compound & symmetry & case & functional & remark & result & expt. \\
\hline
As$_{2}$SSe$_{2}$ & R$\bar{3}$m & - & PET-OMAD-S+D3(BJ) (machine-learned potential) & - & lowest zone-centre optic mode frequency (negative when imaginary) 67.93 1/cm & - \\
TiBaF$_{6}$ & Cmme & - & HSE06+BSE & - & binding energy E$_{bind}$ of the lowest momentum-direct exciton 2.117 eV; spectral position of the lowest-energy bright exciton 4.220 eV; 589 nm refractive index with excitonic contributions included 1.740 & - \\
InNaSe$_{2}$ & P$\bar{3}$m1 & biaxial ε$_{∥}$ = -2%, (0001) plane & HSE06 & - & calculated minimum direct band gap 2.141 eV & - \\
4H-SnSe$_{2}$ & - & - & optB88-vdW & - & cell volume per atom 26.7 Å3/atom & SnSe2 (P-3m1): volume = 25.74 Å³/atom (diffraction) \\
CdRhHf$_{4}$ & P4/mmm & - & PET-MAD-S 1.6 (machine-learned potential) & without LO-TO splitting & maximum zone-center phonon frequency (no LO-TO splitting) 160 1/cm & - \\
AuS & C2/m & biaxial ε$_{∥}$ = -0.75%, (100) plane & rev-vdW-DF2 & - & total energy per atom referenced to zero strain 0.573 meV atom⁻¹; mean in-plane stress (negative in compression) -0.548 GPa & - \\
ZrHf$_{2}$C & C2/m & - & r2SCAN+SOC & - & mean density of states in a window of roughly ±0.4 eV centred on E$_{F}$ 0.778 states/eV per atom; excess enthalpy over a mechanical mixture of Immm Zr$_{3}$C and Immm Hf$_{3}$C 14.56 meV atom⁻¹ & - \\
In$_{3}$As$_{2}$ & R$\bar{3}$m & - & WC & - & mean density of states in a window of roughly ±0.2 eV centred on E$_{F}$ 0.371 states/eV per atom & - \\
VTiS$_{4}$ & P2/m & - & HSE06+D3(BJ) & - & cell volume per atom 17.3 Å3/atom & - \\
Heusler Ni$_{2}$MnSb & - & - & r2SCAN & - & lowest zone-centre optic mode frequency (negative when imaginary) 116.0 1/cm & - \\
AlCu$_{2}$Ni & I4/mmm & - & PBEsol & - & bulk modulus K 169 GPa & - \\
Ga$_{2}$Pt$_{2}$Rh & P$\bar{3}$m1 & - & PBEsol & - & bulk modulus K 191 GPa & - \\
ordered Sr$_{2}$Zn$_{0.5}$Cd$_{0.5}$PAs & Pm & - & MACE-MPA-0 (machine-learned potential) & - & cell volume per atom 29.6 Å3/atom & - \\
Ag$_{4}$PdCa & F$\bar{4}$3m & - & LDA & - & mean density of states in a window of roughly ±0.2 eV centred on E$_{F}$ 0.244 states/eV per atom & - \\
NbWMo4 & P3m1 & - & HSE06 & - & cell volume per atom 15.8 Å3/atom & - \\
Ti3VC2P2 & P3m1 & - & PET-OMAD-S (machine-learned potential) & - & bulk modulus K 198 GPa & - \\
CuAu$_{3}$ & Pm$\bar{3}$m & - & PBEsol & - & lowest zone-centre optic mode frequency (negative when imaginary) 87.07 1/cm; electron-phonon coupling parameter 0.196; electron mean free path at room temperature 24.99 nm & - \\
ordered Cs$_{0.5}$Rb$_{0.5}$AlS$_{2}$ & C2 & -1% [010] uniaxial strain & r2SCAN & - & cell parameter a 7.504 angstrom; b lattice parameter 11.99 angstrom; unit cell dimension c 5.770 angstrom; ρ$_{calc}$ 2.779 g cm⁻³; average nearest-neighbour interatomic distance 2.589 angstrom; shortest Rb–neighbor distance in the first coordination shell 3.598 angstrom & - \\
InB$_{3}$As$_{2}$SbP & Pm & - & HSE06 & - & ΔH$_{f}$ 0.26 eV atom⁻¹ & - \\
Ag$_{5}$ScSi & P4/mmm & - & MS-PBEl & - & mean density of states in a window of roughly ±0.2 eV centred on E$_{F}$ 0.470 states/eV per atom & - \\
Sn$_{3}$Te$_{2}$Se & P$\bar{3}$m1 & - & HSE06 & - & ΔH$_{f}$ -0.31 eV atom⁻¹ & - \\
AlGa$_{3}$PN$_{3}$ & Pm & -0.8% [100] uniaxial strain & HISS & - & calculated bandgap 1.43 eV & - \\
SnLa$_{4}$Se$_{2}$S & I4/mmm & - & PBEsol & - & cell volume per atom 28.3 Å3/atom & - \\
MoB$_{3}$ & R$\bar{3}$m & - & optB88-vdW & - & ΔH$_{f}$ -0.30 eV atom⁻¹ & - \\
HgPb$_{3}$SeTe$_{3}$ & Amm2 & - & PBEsol & - & cell volume per atom 31.8 Å3/atom & - \\
ordered Si$_{0.5}$Ge$_{0.5}$ & P6$_{3}$mc & - & r2SCAN & - & cell volume per atom 21.3 Å3/atom & - \\
Cs2ZnF5 & P4/mmm & -1% biaxial strain in the (001) plane & r2SCAN+SOC & - & calculated bandgap 0.00 eV & - \\
ordered MgZn$_{0.75}$Hg$_{0.25}$As & P1 & - & HSE06 & - & electron effective mass m* 0.20 m0 & - \\
In$_{2}$B$_{3}$P$_{5}$ & Imm2 & - & PBEsol & - & θ$_{D}$ from elastic constants 471.5 K & - \\
V2Ti2CN & Pm & - & PET-OMat-S (machine-learned potential) & - & ΔH$_{f}$ -0.89 eV atom⁻¹ & - \\
orthorhombic ZnGeN$_{2}$ & Pna2$_{1}$ & +2% [100] uniaxial strain & HSE06 & - & calculated bandgap 3.20 eV & unstrained ZnGeN2 (orthorhombic, Pna21): band gap = 3.3 eV \\
ordered Cd$_{0.5}$Zn$_{0.5}$SiSb$_{2}$ & I$\bar{4}$ & - & AM05 & - & cell volume per atom 28.7 Å3/atom & - \\